Computed values

trigonal VSnS2Se2 (P3m1), (0001) biaxial strain, ε∥ = +1.6%, ε⊥ = 0 by rev-vdW-DF2 → DOS within ~0.2 eV of EF 0.507 states/eV per atom, spin polarization near EF 79.41 %, maximum atom-resolved spin moment 1.220 μ_B, strain energy Es 4.809 meV/atom, average of the two in-plane principal stresses (tension taken as positive) 2.108 GPa
monoclinic CuInW2O8 (C2/c) by PBE (remark: doubtful: it includes the strain energy of another functional's geometry) → E_f -1.77 eV/atom
SbBPAs (R3m) by PBEsol → lowest optical phonon frequency at Γ (imaginary shown as negative) 57.70 1/cm
cubic HoAuSn (F-43m), +2% biaxial strain parallel to (001) by MACE-MPA-0 (machine-learned potential) → average volume per atom 25.7 Å^3/atom [expt.: unstrained HoAuSn (F-43m): volume 24.22 Å³/atom (diffraction)]
trigonal KPtS6I (P312), +0.75% biaxial strain parallel to (10-10) by PBE (remark: doubtful: the gap is so narrow that the bands may be crossed or inverted) → computed Eg^dir 0.200 eV
2H-tin disulfide by optB88-vdW → C33 32.99 GPa, C44 11.76 GPa, VRH Poisson's ratio 0.250 [expt.: C33 39 GPa (2H (also labelled 1T), trigonal berndtite, single crystal, 295 K, rho*v_L^2 from time-domain Brillouin scattering velocity)]
SiSn (Pmma) by PET-MAD-S 1.6 (machine-learned potential) → average volume per atom 27.0 Å^3/atom
orthorhombic BN (boron nitride) (Fmm2), -2% [010] uniaxial strain by vdW-DF-cx (remark: without LO-TO splitting) → highest-frequency Γ mode without LO–TO splitting 1388 1/cm [expt.: unstrained BN (hexagonal, AA' stacking, P63/mmc): highest zone-centre phonon 1367 cm⁻¹ (infrared spectroscopy)]
WMo (Cmme), -0.8% biaxial strain in the (001) plane by SevenNet-0 (machine-learned potential) (remark: without LO-TO splitting) → highest-frequency Γ mode without LO–TO splitting 171 1/cm
monoclinic BaLa2ZrO6 (P2_1/c), -3% [010] uniaxial strain by PBEsol → strain energy Es 2.362 meV/atom, uniaxial stress σ (positive in tension) -1.366 GPa
2H-tungsten ditelluride, +0.8% biaxial strain parallel to (0001) by rev-vdW-DF2 → a-axis lattice constant 3.564 angstrom, lattice constant c 14.06 angstrom, density 9.429 g/cm^3, average distance from each atom to its closest neighbor 2.742 angstrom, d_min(Te–first shell) 2.742 angstrom, maximum distance from Te to its first-shell neighbors 2.742 angstrom [expt.: unstrained WTe2 (orthorhombic, Pmn21): density 9.49 g/cm³]
hexagonal TaNbC2 (P-6m2) by PET-OMAD-S (machine-learned potential) (remark: without LO-TO splitting) → highest-frequency Γ mode without LO–TO splitting 690 1/cm